Relaxed structures from a DFT study of Cl on Ge's site in Ge (Fd-3m)

They can include metastable forms and reference structures, such as a clean host or a free molecule. Learned potentials proposed many of the starting structures, and made any amorphous part.

A periodic cell (ClGe53, charge -1), relaxed in r2SCAN with forces of up to 0.15 eV/Å left:
54
Lattice="8.5147 -8.5147 0 8.5147 0 8.5147 0 -8.5147 8.5147" pbc="T T T"
Cl 9.406 -7.625 2.112
Ge 4.979 -3.534 2.148
Ge 7.56 -6.126 2.389
Ge 2.39 -0.953 2.392
Ge 3.541 -4.974 3.54
Ge 9.207 -10.745 3.583
Ge 6.284 -7.822 3.579
Ge 7.821 -9.208 4.915
Ge 10.65 -6.378 4.944
Ge 4.91 -6.38 5.002
Ge 2.136 -3.605 5.005
Ge 7.807 -3.451 5.052
Ge 5.063 -0.706 5.051
Ge 6.389 -10.641 6.312
Ge 9.215 -13.563 6.377
Ge 12.089 -10.668 6.391
Ge 3.466 -7.816 6.372
Ge 9.23 -7.8 6.363
Ge 6.361 -4.942 6.389
Ge 7.827 -12.048 7.725
Ge 4.98 -9.205 7.723
Ge 10.655 -9.225 7.765
Ge 1.748 -6.769 7.838
Ge 7.803 -6.377 7.764
Ge 13.493 -6.381 7.751
Ge 10.641 -3.534 7.756
Ge 4.949 -3.567 7.867
Ge 15.057 -10.487 9.033
Ge 11.89 -13.655 9.053
Ge 6.362 -13.419 9.162
Ge 3.609 -10.666 9.163
Ge 9.22 -10.643 9.191
Ge 6.386 -7.812 9.19
Ge 12.073 -7.789 9.191
Ge 9.236 -4.959 9.193
Ge 10.638 -12.114 10.545
Ge 13.523 -9.236 10.536
Ge 4.917 -6.393 10.547
Ge 7.792 -3.505 10.537
Ge 7.812 -9.218 10.607
Ge 10.644 -6.385 10.606
Ge 14.876 -13.463 11.943
Ge 12.081 -10.668 11.942
Ge 9.228 -7.801 12.04
Ge 6.412 -10.617 12.077
Ge 12.195 -16.31 12.151
Ge 9.234 -13.35 12.151
Ge 13.482 -12.061 13.391
Ge 10.681 -9.266 13.382
Ge 7.766 -6.346 13.382
Ge 15.015 -16.294 14.934
Ge 12.077 -13.461 14.861
Ge 9.246 -10.527 14.94
Ge 8.207 -8.815 16.412

A periodic cell (ClGe127, charge +1), relaxed in r2SCAN with forces of up to 0.17 eV/Å left:
128
Lattice="11.353 -11.353 0 11.353 0 11.353 0 -11.353 11.353" pbc="T T T"
Ge 7.796 -6.376 2.146
Ge 4.976 -3.555 2.145
Ge 10.497 -9.075 2.269
Ge 2.259 -0.847 2.257
Ge 12.046 -13.503 3.573
Ge 9.203 -10.661 3.574
Ge 6.383 -7.809 3.553
Ge 3.545 -4.969 3.551
Ge 10.644 -12.064 4.983
Ge 7.791 -9.217 4.983
Ge 13.479 -9.229 4.981
Ge 4.97 -6.383 4.97
Ge 10.636 -6.37 4.983
Ge 2.137 -3.561 4.981
Ge 7.809 -3.544 4.969
Ge 4.982 -0.716 4.982
Ge 12.053 -16.315 6.392
Ge 9.216 -13.488 6.392
Ge 14.899 -13.479 6.39
Ge 6.386 -10.652 6.394
Ge 12.06 -10.645 6.399
Ge 3.547 -7.806 6.385
Ge 9.225 -7.806 6.392
Ge 6.389 -4.963 6.39
Ge 10.637 -14.901 7.809
Ge 7.802 -12.068 7.809
Ge 13.481 -12.065 7.809
Ge 4.978 -9.214 7.794
Ge 10.641 -9.224 7.809
Ge 16.315 -9.223 7.81
Ge 2.139 -6.371 7.79
Ge 7.806 -6.382 7.805
Ge 13.483 -6.391 7.81
Ge 4.971 -3.545 7.803
Ge 10.634 -3.549 7.803
Ge 7.805 -0.717 7.801
Ge 12.022 -19.114 9.181
Ge 9.212 -16.317 9.225
Ge 14.903 -16.315 9.228
Ge 6.386 -13.492 9.226
Ge 12.057 -13.481 9.228
Ge 17.741 -13.479 9.23
Ge 3.585 -10.683 9.188
Ge 9.223 -10.648 9.227
Ge 14.896 -10.644 9.23
Ge 6.389 -7.803 9.229
Ge 12.062 -7.809 9.231
Ge 9.225 -4.965 9.232
Ge 2.304 -9.041 10.451
Ge 10.501 -0.854 10.492
Ge 10.636 -17.719 10.649
Ge 7.797 -14.906 10.645
Ge 13.483 -14.895 10.638
Ge 10.639 -12.064 10.643
Ge 16.316 -12.064 10.64
Ge 7.809 -9.223 10.639
Ge 13.477 -9.229 10.645
Ge 19.138 -9.221 10.648
Ge 4.986 -6.367 10.638
Ge 10.642 -6.39 10.641
Ge 16.321 -6.388 10.649
Ge 7.795 -3.557 10.639
Ge 13.486 -3.568 10.648
Ge 4.983 -12.07 10.652
Cl 12.259 -21.749 11.876
Ge 9.198 -19.136 12.051
Ge 14.939 -19.119 12.097
Ge 6.381 -16.323 12.072
Ge 12.062 -16.306 12.063
Ge 17.741 -16.317 12.084
Ge 3.564 -13.505 12.055
Ge 9.218 -13.486 12.06
Ge 14.899 -13.481 12.067
Ge 20.559 -13.5 12.097
Ge 6.397 -10.644 12.065
Ge 12.057 -10.647 12.067
Ge 17.726 -10.643 12.066
Ge 9.223 -7.806 12.066
Ge 14.897 -7.809 12.063
Ge 12.062 -4.98 12.066
Ge 13.472 -17.723 13.483
Ge 10.639 -14.896 13.48
Ge 16.313 -14.898 13.486
Ge 7.809 -12.066 13.481
Ge 13.479 -12.064 13.48
Ge 19.14 -12.056 13.484
Ge 4.98 -9.236 13.486
Ge 10.641 -9.226 13.479
Ge 16.314 -9.222 13.483
Ge 7.806 -6.393 13.485
Ge 13.485 -6.392 13.482
Ge 10.648 -3.566 13.485
Ge 14.916 -21.991 14.925
Ge 17.738 -19.159 14.911
Ge 12.074 -19.139 14.928
Ge 9.229 -16.317 14.905
Ge 14.898 -16.318 14.912
Ge 20.573 -16.325 14.91
Ge 6.388 -13.477 14.905
Ge 12.063 -13.485 14.902
Ge 17.734 -13.485 14.911
Ge 9.22 -10.642 14.903
Ge 14.9 -10.648 14.902
Ge 12.059 -7.806 14.901
Ge 16.316 -17.742 16.32
Ge 13.475 -14.904 16.322
Ge 19.154 -14.905 16.32
Ge 10.641 -12.065 16.311
Ge 16.317 -12.061 16.32
Ge 7.801 -9.229 16.32
Ge 13.485 -9.22 16.311
Ge 10.647 -6.387 16.319
Ge 14.902 -19.158 17.747
Ge 20.57 -19.154 17.733
Ge 17.735 -16.324 17.742
Ge 9.229 -13.477 17.743
Ge 14.903 -13.49 17.736
Ge 12.063 -10.642 17.723
Ge 17.737 -21.992 17.753
Ge 12.066 -16.323 17.755
Ge 13.478 -12.063 19.132
Ge 10.642 -9.227 19.132
Ge 19.155 -17.741 19.155
Ge 16.317 -14.905 19.157
Ge 20.56 -21.966 20.563
Ge 17.732 -19.152 20.577
Ge 14.908 -16.33 20.579
Ge 12.094 -13.501 20.563
